Simulation summary

| Compound | Space group | System | Functional | Remark | Result | lab value |
|---|---|---|---|---|---|---|
| wolframite-type NbO₄Sc | - | O self-interstitial (Oᵢ), at the allowed chemical potentials that minimize its formation energy | r2SCAN with HSE06 band edges | - | defect formation energy ΔHD,q (q = +2, EF = EV) 0.54 eV | - |
| Fm3̄m PbS(100) covered by Pm3̄n V₃Sb(100) | - | - | r2SCAN+rVV10 with HSE06 band edges | this method failed a lab check: a barrier's change between two metals on one substrate | Schottky barrier to the conduction band -0.02 eV | - |
| Ba₈BiP₄ | F4̄3m, no. 216 | - | r2SCAN+rVV10 | - | closest Ba–P contact distance 3.17 angstrom; closest Ba–Bi contact distance 3.34 angstrom | - |
| BiInS2 | C2/c | holes | r2SCAN + SOC | The undoped crystal's own electrons and holes change the coefficient by 10 μV/K or more up to 10²¹ per cm³ at 300 K, up to 10²¹ at 600 K and up to 10²¹ at 900 K, and the second set's often at heavier doping and lower temperature too. Those values, of which some even have their sign reversed, hang on the overlap, and on giving electrons and holes the same relaxation time. r2SCAN can close a real gap. HSE06 gives these bands no gap | S at carrier concentration 1e+21 cm⁻³ and T = 600 K -8 uV/K | - |
| CrIr₂Mn | Pmm2, no. 25 | - | r2SCAN + SOC | - | magneto-crystalline anisotropy energy density K_MCA 6.63 MJ/m³; anisotropy energy E_ani 1.1 meV per magnetic atom | - |
| AuPd₄Sc | Cmmm, no. 65 | - | r²SCAN | - | zz component of the Au electric-field-gradient tensor in its principal axis system -17.3 ×10²¹ V/m²; asymmetry parameter η of the Au EFG tensor 0.03 | - |
| Co₂PtZr₂ | P4/mbm, no. 127 | - | r²SCAN | - | zz component of the Pt electric-field-gradient tensor in its principal axis system 30.7 ×10²¹ V/m²; asymmetry parameter η of the Pt EFG tensor 0.00 | - |
| O₄SiTi | F4̄3m, no. 216 | Nb atom occupying a Ti lattice site (NbTi), at the allowed chemical potentials that minimize its formation energy | r2SCAN with HSE06 band edges | further charges may be stable | formation energy ΔEf with the Fermi level at the center of the bandgap -0.04 eV | - |
| Fm3̄m PbS(110) covered by Pnma LaLuO₃(001) | - | - | r2SCAN+rVV10 with HSE06 band edges | this method missed its lab check | CBO (LaLuO₃ − PbS) 4.20 eV | - |
| Au₂Bi₆Pd | P2₁/c, no. 14 | - | r2SCAN+rVV10 | - | asymmetry parameter η of the Pd EFG tensor 0.31; zz component of the Au electric-field-gradient tensor in its principal axis system 8.96 ×10²¹ V/m²; asymmetry parameter η of the Au EFG tensor 0.48 | - |
| CuMgO₄Rh | Imma, no. 74 | - | r²SCAN | - | Curie point Tc 72 K | - |
| Ag₂AuBaMg | Imm2, no. 44 | - | r²SCAN | - | asymmetry parameter η of the Mg EFG tensor 0.07 | - |
| Cl₈H₂NpRb | P1̄, no. 2 | - | r2SCAN+rVV10 | - | calculated direct gap Eg^dir 1.11 eV; calculated SOC-corrected band gap 0.95 eV | - |
| CaCuAs | P63/mmc | O on As's site | HSE | - | (1+/0) defect level above the top of the valence band 0.04 eV; (1+/0) defect level below the bottom of the conduction band 0.48 eV; (0/1-) defect level above the top of the valence band 0.04 eV; (0/1-) defect level below the bottom of the conduction band 0.48 eV | - |
| Al₂Fe₃Si₃ | P1̄, no. 2 | - | GW (G0W0 from r2SCAN) | - | calculated direct gap Eg^dir 0.55 eV; quasi-particle pole strength at the valence band top 0.72; quasiparticle residue at the bottom of the conduction band 0.67 | band gap 0.18 eV (polycrystal, Arrhenius plot of resistivity) |
| K₂P₃ | Fmmm, no. 69 | - | HSE06 + SOC | - | undoped Seebeck coefficient at 600 K in the density-of-states scattering model 24 uV/K; undoped Seebeck coefficient at 900 K in the density-of-states scattering model 221 uV/K | - |
| LiO₄ScSi | Pnma, no. 62 | 300 K | r²SCAN | - | median relaxation time of heat-carrying phonons 5.0 ps | - |
| CoPt₅Rh₄ | Pmmm, no. 47 | - | r²SCAN | - | asymmetry parameter η of the Co EFG tensor 0.05 | - |
| LaMnO₃ | C2/c, no. 15 | - | r2SCAN+U | - | Mn NQCC (absolute value) 6.43 MHz; highest zero-field quadrupole resonance frequency of the Mn nuclei 1.70 MHz | - |
| AuFrO₂ | Cmcm, no. 63 | Au-197 Moessbauer spectrometry | r2SCAN+rVV10 | - | nuclear quadrupole splitting of Au -1.67 mm/s; zz component of the Au electric-field-gradient tensor in its principal axis system -14.6 ×10²¹ V/m²; asymmetry parameter η of the Au EFG tensor 0.72 | - |
| P4/nmm WO₃(001) on P4̄3m Cu₃VS₄(100) | - | - | r2SCAN+rVV10 | - | ideal work of separation 0.34 J m-2; interface dipole potential 0.86 eV | - |
| O₁₂Ru₂Sr₆Zn | C2/m, no. 12 | - | r2SCAN + SOC | - | Ru orbital magnetic moment (spin quantization axis along [1 0 0.64]) -0.012 μ_B; μ_orb of Ru (spins ∥ b) -0.012 μ_B | - |
| Cd₅OS₄ | I4̄m2, no. 119 | vacancy on the O sublattice (VO), at the allowed chemical potentials that minimize its formation energy | r2SCAN with HSE06 band edges | further charges may be stable | formation energy ΔEf with the Fermi level at the center of the bandgap -0.63 eV | - |
| Fe₂Li₆O₇ | P1̄, no. 2 | - | r²SCAN | - | AFM ordering temperature (TN) 178 K | - |
| Ba₄O₁₅Sn₅Sr | P4/mmm, no. 123 | mobile holes (h⁺) | HSE06 + SOC | - | S at carrier concentration 1e+18 cm⁻³ and T = 300 K 659 uV/K; S at carrier concentration 1e+19 cm⁻³ and T = 300 K 463 uV/K; S at carrier concentration 1e+20 cm⁻³ and T = 300 K 279 uV/K; S at carrier concentration 1e+21 cm⁻³ and T = 300 K 126 uV/K | - |
| Ba₂GeRh | R3m, no. 160 | - | r2SCAN+rVV10 | - | resistivity–mean free path product along the worst axis 157 ×10⁻¹⁶ Ω m² | - |
| BaBiO₈P₂ | P3̄, no. 147 | - | r²SCAN | - | magnetic moment per atom 0.00 μ_B/atom | - |
| HgCoCl4 | P-42c | - | r2SCAN+U+rVV10 | - | zz component of the Hg electric-field-gradient tensor in its principal axis system -2.85 ×10²¹ V/m²; asymmetry parameter η of the Hg EFG tensor 0.00; Hg NQCC (absolute value) 26.7 MHz; highest zero-field quadrupole resonance frequency of the Hg nuclei 13.3 MHz | - |
| AgMnO4 | P21/c | Cr on Mn's site | r2SCAN with HSE06 band edges | - | (0/1-) defect level above the top of the valence band 0.20 eV; (0/1-) defect level below the bottom of the conduction band 1.23 eV | - |
| zinc-blende GeSi | F-43m | Ga on Ge's site | HSE | - | (0/1-) defect level below the bottom of the conduction band 1.07 eV | - |
| I4̄2d AgGaTe₂(101) covered by I4̄2d ZnSnSb₂(101), lattice match 2 | - | - | r2SCAN+rVV10 with HSE06 band edges | this method missed its lab check | VBO (ZnSnSb₂ − AgGaTe₂) 0.36 eV; CBO (ZnSnSb₂ − AgGaTe₂) -0.34 eV | - |
| Ir(001) on K-ended KMgF3(001) (cubic perovskite structure) | - | - | r2SCAN+rVV10 | - | interface distance d_int 3.06 angstrom | - |